Calculated properties

1. Ba2PbGeO6 (P2_1): DFT-r2SCAN (remark: without LO-TO splitting) highest phonon wavenumber at q = 0 (without LO–TO splitting) 781 1/cm
2. CsRbAl2S4 (C2), -3% uniaxial strain along [010], other dimensions held: DFT-r2SCAN energy difference ΔE with respect to the unstrained lattice 2.321 meV per atom, uniaxial normal stress (compression negative) -0.857 GPa
3. SrSnN2 (I-42d): DFT-r2SCAN average volume per atom 17.0 Å³ per atom
4. Ir3Ga2Al (P4/mmm): SCAN (remark: doubtful: the average over energy may be far from the value at the Fermi level itself, and can even change the other way) electronic density of states near the Fermi level (within about 0.2 eV) 0.390 states/eV per atom
5. KRbSrCd2S4 (Cm): DFT-r2SCAN average volume per atom 28.4 Å³ per atom
6. SnGeHfO6 (P312): revPBE0 average volume per atom 11.2 Å³ per atom
7. Ga4AlAs5 (Imm2): PET-OMat-S (machine-learned potential) Debye temperature from elastic constants 327.9 K
8. rhombohedral LaGaO3 (R-3c), at 10 GPa: DFT-HSE06 average volume per atom 11.2 Å³ per atom [measured: LaGaO3 (R-3c) at ambient pressure: volume = 11.91 Å³/atom (diffraction)]